Simulation summary

G₀W₀@r2SCAN run on tetragonal double perovskite Sr2GaSbO6 finished: computed fundamental band gap from G₀W₀ = 3.84 eV [measured: band gap 3.52 eV (powder, 295 K, diffuse reflectance)]
DFT (r2SCAN) run on CdIn2GeN4 [No. 121] finished: compression modulus = 150 GPa
r2SCAN+rVV10 run on cubic RuAl(110)/cubic Na2Te(110) stack (remark: this method failed a lab check: work of separation) finished: work of interfacial separation = 1.22 J/m^2
r2SCAN+rVV10 run on SrCdPF [P4/nmm] finished: compression modulus = 60 GPa
DFT (r2SCAN) run on F in Cu at 650 K finished: Gibbs energy of GB segregation = -0.923 eV, minimum segregation energy = -1.23 eV, solute misfit volume = 0.606 Å³
r2SCAN with HSE06 band edges run on NiSb/ZnS(001) (remark: this method failed a lab check: a barrier's change between two contacts on one III–V crystal; this method failed a lab check: a barrier's change between two nitrides or other such compounds on Si or Ge) finished: Schottky barrier Φn = 1.71 eV, Schottky barrier Φp = 1.65 eV
r2SCAN+rVV10 run on cubic NaBr(110)/tetragonal AgInSe2(110) stack finished: work of interfacial separation = 0.535 J/m^2, minimum atom–atom distance between film and substrate = 2.73 Å, interfacial dipole energy = -0.876 eV
r2SCAN+rVV10 with HSE06 band edges run on cubic TiRu(100)/cubic BaZrO3(100) stack (remark: this method failed a lab check: a barrier's change between two metals on one substrate) finished: Schottky barrier Φn = 1.83 eV, Schottky barrier Φp = 2.85 eV
r2SCAN+rVV10 run on Te2SeO7 [No. 31] finished: magnetic moment = 0.0 μB/atom
r2SCAN+rVV10 with HSE06 band edges run on P42/mnm ZnF2(100) on F-43m LiZnP(110) finished: valence band lineup (ZnF2 measured from LiZnP) = -4.70 eV, conduction band lineup (ZnF2 measured from LiZnP) = -0.402 eV
r2SCAN+rVV10 with HSE06 band edges run on monolayer TiS3/ZrN(100) (remark: the sheet didn't stay whole; this method failed a lab check: a barrier's change between two contacts, against spectra) finished: Schottky barrier Φn = 0.134 eV, Schottky barrier Φp = 0.982 eV
DFT (r2SCAN) run on indium antimonate [No. 109] finished: compression modulus = 187 GPa
HSE06+SOC run on InAs/AlAs on In0.482Al0.518As(001) finished: conduction band lineup (AlAs measured from InAs) = 0.791 eV, valence band lineup (InAs measured from AlAs) = 0.557 eV, computed band gap Eg of InAs = 0.317 eV, computed band gap Eg of AlAs = 1.67 eV
r2SCAN+rVV10 with HSE06 band edges run on cubic AlSb(110) deposited on cubic GaSb(110) finished: valence band lineup (AlSb measured from GaSb) = -0.490 eV, conduction band lineup (AlSb measured from GaSb) = 0.450 eV [measured: the interface of GaSb with AlSb: valence band offset 0.4 eV (in size, superlattice, photoemission), conduction band offset 0.51 eV (in size, (100) face, AlSb on GaSb(100), photoemission)]
r2SCAN+rVV10 with HSE06 band edges run on cubic PrCd(100)/cubic SrO(100) stack (remark: this method failed a lab check: a barrier's change between two metals on one substrate; 4f levels left out) finished: Schottky barrier Φn = 1.82 eV, Schottky barrier Φp = 2.96 eV
r2SCAN+rVV10 with HSE06 band edges run on hexagonal Al5C3N(0001) deposited on tetragonal Sr2TiO4(001) finished: valence band lineup (Al5C3N measured from Sr2TiO4) = 2.91 eV, conduction band lineup (Al5C3N measured from Sr2TiO4) = 1.68 eV
a dielectric-dependent hybrid+SOC run on La0.5Bi0.5Al0.75Sc0.25O3/CaZrO3 on PbTiO3(001) (remark: this method failed a lab check: barrier for electrons) finished: conduction band lineup (CaZrO3 measured from La0.5Bi0.5Al0.75Sc0.25O3) = 1.24 eV
DFT (r2SCAN) run on YAs/InAs(100) finished: interface energy = 0.926 J/m^2
r2SCAN+rVV10 run on cubic AlP(100)/orthorhombic Sr2Sn(001) stack finished: work of interfacial separation = 1.32 J/m^2, minimum atom–atom distance between film and substrate = 2.56 Å, interfacial dipole energy = 1.83 eV
DFT (r2SCAN) run on DyIr3Si2 [Imma] finished: V/N = 16 Å³/atom
r2SCAN+rVV10 run on Fm-3m Pt(111) on I41/a CaWO4(112), fit 2 finished: minimum atom–atom distance between film and substrate = 2.00 Å, interfacial dipole energy = 0.699 eV
r2SCAN+rVV10 run on tetragonal MgF2(110)/cubic LiF(100) stack finished: work of interfacial separation = 0.636 J/m^2, minimum atom–atom distance between film and substrate = 1.84 Å, interfacial dipole energy = 2.11 eV
r2SCAN+rVV10 with HSE06 band edges run on HfS2/phosphorene van der Waals heterostructure (remark: this method failed a lab check: barrier for holes) finished: valence band lineup (phosphorene measured from HfS2) = 1.40 eV
r2SCAN with HSE06 band edges run on TiGe2/ZnTe(001) (remark: this method failed a lab check: a barrier's change between two contacts on one III–V crystal; this method failed a lab check: a barrier's change between two nitrides or other such compounds on Si or Ge) finished: Schottky barrier Φn = 1.21 eV, Schottky barrier Φp = 0.753 eV